Computed values

| crystal | symmetry | case | functional | remark | result | measured |
|---|---|---|---|---|---|---|
| Cs4HgS2 | P3m1 | - | r2SCAN+rVV10 | - | net spin moment 0.00 μ_B/atom | - |
| Rb2ScInO4 | P2/m | temperature: 300, carriers: electrons, doping: 19 | r2SCAN meta-GGA | - | electron mobility μ_e at 300 K along the second-highest-mobility axis (AMSET) 86 cm²/(V s); fraction of electron scattering due to polar phonons in the pure crystal at 300 K 97 %; polar optical phonon scattering rate of electrons in the pure crystal at 300 K 56.6 per ps; electron deformation potential 4.6 eV; ion-clamped dielectric constant passed to AMSET 3.7; AMSET input static dielectric constant ε_0 14.7 | - |
| K2Hg3Sn2F12 | C2/m | gap: HSE06, wavelength: 589, thickness: 500 | r2SCAN with independent particles and HSE06's gap, where absorption reaches 1 per μm | by direct transitions alone, 0.13 eV above the indirect gap | photon energy at which the absorption coefficient reaches 1 μm⁻¹ 3.44 eV | - |
| MgCdSn2O6 | R3 | - | HSE06 hybrid DFT | - | mean atomic volume 11.9 Å3/atom | - |
| TiMnCo3Ge | P3m1 | - | r2SCAN meta-GGA | - | net spin moment 1.00 μ_B/atom | - |
| NiZrSe2 | P21/m | - | r2SCAN meta-GGA | - | formation energy per atom -1.11 eV per atom | - |
| La2O(IO3)(IO4) | Pca2_1 | - | r2SCAN+D4 | - | wavenumber of the lowest optical phonon at the Γ point 36 cm-1; maximum phonon frequency ω_max at Γ (with NAC) 800 cm-1; smallest principal static dielectric constant 14.87 | - |
| GeP2S | Pmn2_1 | - | r2SCAN+rVV10 | - | mean atomic volume 20.5 Å3/atom | - |
| KCuZrTe3 | Cmcm | - | HSE06 hybrid DFT | - | calculated VBM–CBM gap 0.23 eV | - |
| RhAuAl4 | I4_1/amd | - | r2SCAN meta-GGA | - | spectral bandwidth of optical hyperbolicity 0.00 eV; C* 34; L* colour parameter 89; a* (redness/greenness) -2; b* 34; lowest plasma energy ħω_p over all polarisations 7.08 eV | - |
| MoPt2-type VPt2 | - | - | phonons alone in PBEsol, at 300 K | - | electron mean free path λ (300 K) 7.5 nm | - |
| Sr2ScTaO6 | I4/m | - | HSE06 hybrid DFT | - | formation energy per atom -3.32 eV per atom | - |
| LiSbO2 | C2/c | - | r2SCAN, of the electrons alone | - | n 1.986; optical birefringence 0.107 | - |
| D022 niobium trialuminide | I4/mmm | - | GGA-PBEsol | - | isochoric thermal pressure coefficient γ_V at 300 K calculated with PBEsol 3.51 MPa/K; absolute value of the average CLTE at 300 K, calculated with PBEsol 9.0 10⁻⁶/K | - |
| sodium azide | I4/mcm | - | r2SCAN meta-GGA | - | optical dielectric constant 2.61; lowest optic-mode frequency ω_opt,min 81 cm-1; maximum phonon frequency ω_max at Γ (with NAC) 2207 cm-1; frequency of Na vibrating in phase with its periodic images 147 cm-1 | NaN3 (R-3m): electronic permittivity 2.2 |
| BaPtH4 | P2_1/c | - | HSE06 hybrid DFT | - | calculated lowest direct bandgap 3.74 eV | - |
| Y3Ni3C2 | P-4m2 | - | PBEsol, at 300 K with vibrations | - | atomic volume at 300 K with phonon contributions (PBEsol) 16.14 Å3/atom | - |
| Li3Cu2Be | C2/m | - | linear response in PBEsol | - | electron-phonon mass enhancement parameter λ 0.41 | - |
| Zr6TcPb2 | P-62m | - | anisotropic Eliashberg theory in PBEsol | - | critical temperature within the anisotropic Migdal–Eliashberg formalism 4.4 K | - |
| MgRu2P2 | I4/mmm | - | GGA-PBEsol | - | electrical resistivity at 300 K 25.3 μΩ·cm | - |
| Li4WO5 | Cm | - | r2SCAN+U | - | net spin moment 0.00 μ_B/atom | - |
| C15 CaRh2 | - | - | r2SCAN meta-GGA | - | ρ_calc 7.74 g/cm³; signed distance to the hull of all other phases (positive above) 7 meV per atom; cohesive energy E_c 4.76 eV per atom; density of states at the Fermi level 1.13 per eV per atom | - |
| lithium hexahydridoplatinate(IV) | Fm-3m | - | r2SCANh | - | formation energy per atom -0.45 eV per atom | - |
| SnNb2Se4 | R-3m | - | r2SCAN+rVV10 | - | ρ_calc 6.47 g/cm³; signed distance to the hull of all other phases (positive above) 19 meV per atom; cohesive energy E_c 4.85 eV per atom; density of states at the Fermi level 0.61 per eV per atom | - |
| BiSnTe | P-3m1 | - | r2SCAN meta-GGA | - | mean atomic volume 32.9 Å3/atom | - |
| KZn4AsP2 | R-3m | - | GGA-PBEsol | - | m_h* along the heaviest direction 3.39 m₀; hole DOS mass 1.10 m₀; energy separation to the next band at the valence band maximum 0.00 eV; minimum splitting between the top two valence bands near the VBM 0.00 eV; electron Fermi surface complexity factor 21.7 | - |
| Li2ZrBi2 | P-3m1 | - | r2SCAN+rVV10 | - | net spin moment 0.00 μ_B/atom | - |
| Ba2LaSbO6 | R-3 | - | HSE06 hybrid DFT | - | net spin moment 0.00 μ_B/atom | - |
| thortveitite-type indium disilicate | - | - | r2SCAN meta-GGA | - | frequency shift per unit pressure of the highest Gamma-point phonon 5.39 cm⁻¹ per GPa; Grüneisen parameter γ of the highest Γ-point mode 0.79; dω/dP of the highest-frequency Raman mode 6.97 cm⁻¹ per GPa; lowest Grüneisen coefficient of Brillouin-zone-centre vibrations with frequencies exceeding 50 cm⁻¹ -2.91; bulk modulus under hydrostatic pressure 168 GPa; highest Γ-point phonon frequency without LO–TO splitting 1153 cm-1 | highest zone-centre phonon 1175 cm⁻¹ (infrared spectroscopy) |
| Na2LiBe2F7 | P-421m | - | DD-RSH-CAM | - | calculated VBM–CBM gap 14.72 eV | - |
| Mo3Si4 | I4/mmm | - | r2SCAN meta-GGA | - | solar-weighted absorptance of a planar surface 49 %; plasmonic quality factor −ε_1/ε_2 at 633 nm 0.00; optical reflectivity at a wavelength of 633 nm 50 %; reflectance contrast between polarisations at 633 nm 11 points; principal plasma energy ratio ħω_p,mid/ħω_p,max 1 | - |
| vacancy-ordered double perovskite cesium hexabromopalladate(IV) | Fm-3m | - | r2SCAN+rVV10 | - | ρ_calc 4.80 g/cm³; signed distance to the hull of all other phases (positive above) -57 meV per atom; cohesive energy E_c 2.85 eV per atom | - |